First-principles data

Q: What does BLYP give for MnFeCoSi (space group F-43m)?
A: The net magnetization is 1.00 μB/atom.
In experiments on it, the saturation moment per atom is 0.925 μB (quaternary Heusler, Y-type (LiMgPdSn)).

Task: estimate the GAM result for Mo2VTiO6 (space group R3, No. 146) ((0001) biaxial strain, ε = +1.2%).
Answer: net magnetization 0.40 μB/atom